DFT results

Q: What does DFT (PBEsol) give for the (11-20) surface of MgHgZnTe3 [P3m1] (11.2 Å film)?
A: The ionization energy is 5.2 eV.

Q: What does DFT-LDA give for the (010) surface of Pb5S4Se [Immm] (11.9 Å film)?
A: The ionization energy is 4.6 eV.

Q: What does HSE06@PBE give for the (110) face of B1 AgCl (15.4-Å-thick slab)?
A: The ionization energy is 6.6 eV.
Experiment gives AgCl (Fm-3m) an ionisation energy of 6 eV (photoemission threshold).

Task: estimate the r2SCAN meta-GGA result for the (110) surface of IrO2 [Pa-3] (3.4 Å film).
Answer: ionization energy 5.1 eV

Q: What does HSE06@PBE give for an atomically thin sheet of Sb₂Se₃ [Pnma] (layer count 3)?
A: The ionization energy is 5.3 eV.
Experiment gives Sb2Se3 (orthorhombic, Pbnm setting, Pnma) an ionisation energy of 5.13 eV ((100) face, XPS valence band edge and secondary electron cut-off).

Task: estimate the DFT (PBEsol) result for the (100) face of BaZnAsF [P4/nmm] (6.3-Å-thick slab).
Answer: ionization energy 3.5 eV

Q: What does r2SCAN+D3(BJ) give for a sheet of W2SSe3 [C2/m] (1 layer) (remark: doubtful)?
A: The ionization energy is 5.3 eV.

Q: What does DFT (PBE) give for the (110) face of zinc-blende SiGe [F4̄3m] (21.8 Å layer with hydrogen surface passivation)?
A: The ionization energy is 4.4 eV.